DFT results

AgAl₂LaZn in I4̄m2, #119 by r2SCAN => plasma energy ħω_p 5.36 eV, Fermi velocity vF (rms) 7.83 ×10⁵ m/s, ρ0 × λ 13.9 ×10⁻¹⁶ Ω m², plasma frequency along the direction where it is lowest 5.10 eV, maximum plasma frequency 5.85 eV, ρλ product along the best axis 11.6 ×10⁻¹⁶ Ω m²
Au₄Cu in C2/m, #12 by r2SCAN => absorption cross section per unit volume of a small sphere in water from 400 to 700 nm 31 μm²/μm³, absorption cross section per unit volume of a small sphere in water from 700 to 1350 nm 1.2 μm²/μm³
TaVWMo in F-43m by r2SCAN => Fermi-level DOS projected onto Ta 5d orbitals (per eV per Ta atom) 0.72, Fermi-level DOS projected onto V 3d orbitals (per eV per V atom) 1.24, Fermi-level DOS projected onto W 5d orbitals (per eV per W atom) 0.44, Fermi-level DOS projected onto Mo 4d orbitals (per eV per Mo atom) 0.46
CoCuInTi in F4̄3m, #216 by r2SCAN => In 5s PDOS per atom integrated over occupied states 1.2, band center ε_5s − EF of occupied In states -7.00 eV, In 5p PDOS per atom integrated over occupied states 2.9, band center ε_5p − EF of occupied In states -3.46 eV
BrFGa in P1̄, #2 by r2SCAN+rVV10 => volume per atom 21.3 A^3/atom
Co₄MnTi₅ in P4/mmm, #123 by r2SCAN => Ti 3d PDOS per atom integrated over occupied states 2.9, band center ε_3d − EF of occupied Ti states -2.24 eV, Mn 3d PDOS per atom integrated over occupied states 6.0, band center ε_3d − EF of occupied Mn states -1.41 eV, Co 3d PDOS per atom integrated over occupied states 7.8, band center ε_3d − EF of occupied Co states -2.58 eV
CoMn3(PO4)4 in Pm by r2SCAN+U => modulus of elasticity in shear 40.3 GPa, modulus of elasticity in tension 97.0 GPa, negative ratio of transverse to axial strain 0.20, density ρ 3.68 g/cm³, inverse volume compressibility 53.9 GPa, universal anisotropic index 1.6
F₆GeTe₂Zn₃ in C2, #5 by HSE06 => calculated smallest valence-to-conduction band separation at the same k-point 2.98 eV, calculated E_gap with SO coupling 2.81 eV, calculated Eg^dir (with SOC) 2.81 eV
Pd₃Zr₂ in Cmcm, #63 by r2SCAN => ħω_p (intraband, unscreened) 3.32 eV, minimum principal-axis bare plasma energy ħω_p,min 3.04 eV, ħω of the lowest plasmon 11.42 eV, percentage of solar radiation absorbed by an opaque slab 48 %, luminous transmittance T_lum for a 10 nm thin film 40 %, hyperbolic window width 0.00 eV
Br₅TlU in C2/c, #15 by r2SCAN+U => calculated smallest valence-to-conduction band separation at the same k-point 1.86 eV, calculated E_gap with SO coupling 1.67 eV
Bi₃InO₁₆Ta₄ in P1, #1 by r2SCAN => Pugh's ratio B/G 2.01, speed of longitudinal sound waves 4.81 km s⁻¹, transverse speed of sound 2.63 km s⁻¹, mean sound velocity vm 2.93 km s⁻¹, Debye temperature (ΘD) 370 K, minimum lattice thermal conductivity κ_min 1.0 W/(m·K)
Cl₉Na₂O₂Pr₄ in P2₁/m, #11 by r2SCAN => c-axis hole effective mass 2.8 m_0, hole effective mass along the b axis 19 m_0
Ti3Mo2Si3 in Amm2 by r2SCAN => Ti 3d PDOS per atom integrated over occupied states 3.0, band center ε_3d − EF of occupied Ti states -1.85 eV, Mo 4d PDOS per atom integrated over occupied states 5.4, band center ε_4d − EF of occupied Mo states -2.25 eV, Si 3p PDOS per atom integrated over occupied states 3.0, band center ε_3p − EF of occupied Si states -3.43 eV
Ca₂InPt₄Sb₃ in P4̄m2, #115 by r2SCAN => interband ε2 at 0.5 eV 44, interband ε2 at 0.75 eV 33, interband ε2 at 1 eV 22, interband ε2 at 1.25 eV 15, interband ε2 at 1.5 eV 14, interband ε2 at 2 eV 11
TaZn₄Zr in F4̄3m, #216 by r2SCAN => Zr 4d PDOS per atom integrated over occupied states 3.6, band center ε_4d − EF of occupied Zr states -1.77 eV, Ta 5d PDOS per atom integrated over occupied states 4.5, band center ε_5d − EF of occupied Ta states -1.54 eV, Zn 3d PDOS per atom integrated over occupied states 9.9, band center ε_3d − EF of occupied Zn states -7.44 eV
Cs₂Cu₃F₁₂Hf in R3̄m, #166 by r2SCAN => Cu spin moment magnitude (with SOC) 0.75 μB, total spin moment M_spin with spin–orbit coupling (SOC) 1.00 μB per formula unit
Ti2VCo in Fm-3m by r2SCAN => L* 79, colour parameter a* -1, CIE 1976 b* coordinate -2, C*ab 2
LiSr₄Tl₃ in R3̄m, #166 by r2SCAN => volume per atom 34.1 A^3/atom
HoNaO₈Pd₆ in Pm3̄, #200 by HSE06 (remark: 4f levels left out) => calculated smallest valence-to-conduction band separation at the same k-point 0.49 eV
K2TeSe3 in P21/c by r2SCAN+rVV10 => Vzz(Te) -33.2 ×10²¹ V/m², asymmetry parameter of the electric field gradient at Te 0.14
CoMnSi in P6̄2m, #189 by r2SCAN => magnitude of the Co quadrupole coupling constant 19.2 MHz, highest pure quadrupole resonance frequency of cobalt 3.80 MHz
La₃Pd₃Zn₈ in Immm, #71 by r2SCAN => La 5d PDOS per atom integrated over occupied states 2.7, band center ε_5d − EF of occupied La states -2.32 eV, La 4f PDOS per atom integrated over occupied states 0.2, band center ε_4f − EF of occupied La states -1.64 eV, Pd 4d PDOS per atom integrated over occupied states 9.4, band center ε_4d − EF of occupied Pd states -3.17 eV
PdTe₂ in P3̄m1, #164 by HSE06 => calculated band gap 0.00 eV; vs experiment: band gap 0 eV (a metal, no gap)
F₂Se₃SnSr₂ in Pnma, #62 by r2SCAN shifted to the HSE06 gap => refractive index for 589 nm light polarised parallel to the a-axis 2.42, nb(589 nm) 2.52, refractive index along the c axis at 589 nm 2.34